{"compound": "KRhO₂", "space_group": "R3̄m", "method": "LAK", "calculated Eg^dir [eV]": 2.175}
{"compound": "InAlP₂", "space_group": "I4̄2d", "system": "biaxial ε∥ = -3%, (001) plane", "method": "rVV10", "calculated Eg^dir [eV]": 1.647, "measured": "Al0.5In0.5P (alloy, F-43m): smallest direct gap = 2.61 eV (film, 6e+17 carriers per cm³, p-type cladding layer in laser structure, photoreflectance)"}
{"compound": "6H-SiC", "space_group": "P63mc", "system": "at 5 GPa", "method": "DD-RSH-CAM", "calculated Eg^dir [eV]": 4.399, "measured": "SiC (cubic, F-43m) at ambient pressure: smallest direct gap = 6.0 eV (300 K)"}
{"compound": "Ga4PAs2Sb", "space_group": "Pmm2", "system": "on the lattice of Al4PAs2Sb", "method": "MS1", "calculated Eg^dir [eV]": 0.363}
{"compound": "chalcopyrite AgAlS₂", "space_group": "I4̄2d", "system": "+2.4% biaxial strain in (001), no Poisson relaxation", "method": "PBEsol+D3(BJ)", "calculated Eg^dir [eV]": 1.921, "measured": "unstrained AgAlS2 (I-42d): band gap = 3.13 eV (single crystal, room-temperature gap)"}
{"compound": "anatase TiO2", "space_group": "I41/amd", "system": "+1.6% uniaxial strain along [001], other dimensions held", "method": "GLLB-SC", "calculated Eg^dir [eV]": 4.579, "measured": "unstrained TiO2 (anatase, I41/amd): smallest direct gap = 3.5 eV"}
{"compound": "Rb₂ThAu₂Se₄", "space_group": "C2/m", "method": "DFT (PBEsol)", "remark": "doubtful: this method may have relaxed the cell to another structure than the given one", "calculated Eg^dir [eV]": 0.541}
{"compound": "MgZnO₂", "space_group": "R3m", "system": "external pressure of 6 GPa", "method": "vdW-DF", "calculated Eg^dir [eV]": 2.052, "measured": "MgZnO2 (alloy, P63mc): band gap = 4.5 eV (film)"}
{"compound": "Sn₂HfGeN₄", "space_group": "Cm", "method": "hybrid DFT (HSE06)", "calculated Eg^dir [eV]": 2.266}
{"compound": "ZnCd₂STe₂", "space_group": "C222", "method": "hybrid DFT (HSE06)", "calculated Eg^dir [eV]": 1.131}
{"compound": "Cd2Ga2O5", "space_group": "R3m", "method": "hybrid DFT (HSE06)", "calculated Eg^dir [eV]": 1.471}
{"compound": "TiF₂", "space_group": "R3m", "method": "LC-ωPBE", "calculated Eg^dir [eV]": 7.240}
{"compound": "SrC2N2Se2", "space_group": "C2/c", "method": "DD-RSH-CAM", "calculated Eg^dir [eV]": 5.806}
{"compound": "gittinsite (CaZrSi₂O₇)", "method": "hybrid DFT (HSE06)", "calculated Eg^dir [eV]": 6.606}
{"compound": "SrO", "space_group": "P6₃/mmc", "method": "DD-r²SCANH", "calculated Eg^dir [eV]": 5.425, "measured": "SrO (phase not stated): smallest direct gap = 5.79 eV (2 K, at X)"}
{"compound": "SrCaAgSb", "space_group": "F4̄3m", "method": "AM05", "remark": "doubtful: the gap is so narrow that the bands may be crossed or inverted", "calculated Eg^dir [eV]": 0.142}
{"compound": "RbK₂InCl₄", "space_group": "P2/m", "system": "+1.5% biaxial strain in (001), no Poisson relaxation", "method": "DFT (LDA)", "calculated Eg^dir [eV]": 3.358}
{"compound": "LuSbO₄", "space_group": "I4₁/a", "method": "hybrid DFT (HSE06)", "calculated Eg^dir [eV]": 4.201}
{"compound": "MgB2C2", "space_group": "Pnnm", "method": "MN12-L", "calculated Eg^dir [eV]": 2.325}
{"compound": "spinel Zn2SnO4", "space_group": "Fd-3m", "method": "PBEsol+U+SOC", "calculated Eg^dir [eV]": 0.757}
{"compound": "K₂Na₂GeO₄", "space_group": "C2/m", "system": "constrained to the K₂Na₂SnO₄ lattice", "method": "hybrid DFT (HSE06)", "calculated Eg^dir [eV]": 2.145}
{"compound": "CsLuSe₂", "space_group": "P6₃/mmc", "method": "hybrid DFT (HSE06)", "calculated Eg^dir [eV]": 3.337}
{"compound": "ScC3O6H3", "space_group": "R3m", "method": "DFT (r2SCAN)", "calculated Eg^dir [eV]": 4.062}
{"compound": "Ca₃PBr₃", "space_group": "Pm3̄m", "system": "-0.5% [001] uniaxial strain", "method": "WC", "calculated Eg^dir [eV]": 1.568}
{"compound": "AlGaTe2", "space_group": "Cm", "method": "HSE06+D3(BJ)", "calculated Eg^dir [eV]": 1.924}
{"compound": "CaCd₂Zn₂Te₅", "space_group": "R3m", "system": "uniaxial strain ∥ [0001]: +1.5%, transverse dimensions constant", "method": "r²SCAN+rVV10", "calculated Eg^dir [eV]": 1.129}
{"compound": "LiVSe₃", "space_group": "Cm", "method": "r²SCAN+D3(BJ)-ATM", "calculated Eg^dir [eV]": 1.003}
{"compound": "SnGe12Si3", "space_group": "P3m1", "system": "-1.5% biaxial strain in the (0001) plane", "method": "HISS", "calculated Eg^dir [eV]": 0.717, "strain energy per atom [meV/atom]": 6.657, "average in-plane stress (tensile positive) [GPa]": -3.292}
{"compound": "K₂HfH₆", "space_group": "P6̄2m", "system": "biaxial ε∥ = +1%, (0001) plane", "method": "WC", "calculated Eg^dir [eV]": 3.976}
{"compound": "MgBe₂ZnS₄", "space_group": "P4̄2m", "system": "biaxial ε∥ = +2%, (001) plane", "method": "SOGGA", "calculated Eg^dir [eV]": 2.979}
{"compound": "anticotunnite Li₂O", "system": "+1% [010] uniaxial strain", "method": "hybrid DFT (HSE06)", "calculated Eg^dir [eV]": 7.410}
{"compound": "Ba₂Lu₂O₅", "space_group": "P4/mmm", "system": "biaxial ε∥ = +3%, (001) plane", "method": "DFT (r2SCAN)", "calculated Eg^dir [eV]": 2.465}